Calculated properties

Formula & Symmetry & Theory & Cell volume per atom [Å^3/atom] & experiment \\
\hline
CsNaMg₂As₂ & P4mm, #99 & HSE & 29.2 & - \\
Nb₂VCN₂ & Cm, #8 & GGA-PBEsol & 10.1 & - \\
SrAg₂S₂ & P3̄m1, #164 & rSCAN & 22.3 & - \\
Al8PAs3Sb4 & R3m & PET-MAD-S 1.6 (machine-learned potential) & 25.8 & - \\
Ga₄AsSb₃ & R3m, #160 & MACE-MPA-0 (machine-learned potential) & 28.3 & - \\
Ru₂CO & R3m, #160 & r²SCAN & 10.6 & - \\
Rb₂PoBr₆ & I4/m, #87 & HSE & 38.5 & - \\
Ta₃Nb₃Ir₂ & R32, #155 & r²SCAN & 17.0 & - \\
LiNbO3-type ZnGeO3 & R3c & LDA & 9.3 & - \\
WRu₅N₃ & P3m1, #156 & vdW-DF2 & 12.6 & - \\
RuAl (ruthenium aluminide) & P2/m, #10 & SG4 & 13.2 & RuAl (Pm-3m): volume 13.39 Å³/atom (diffraction) \\
ScAl₃B₈ & P6/mmm, #191 & GGA-PBEsol & 8.7 & - \\
CaAgGa₃ & I4̄m2, #119 & r²SCAN & 19.9 & - \\
ZrSe & P6₃/mmc, #194 & rev-vdW-DF2 & 19.8 & - \\
NiAs-type MgSe & P63/mmc & LDA & 19.6 & - \\
Rb₄TeSe & P4/mmm, #123 & r²SCAN & 47.7 & - \\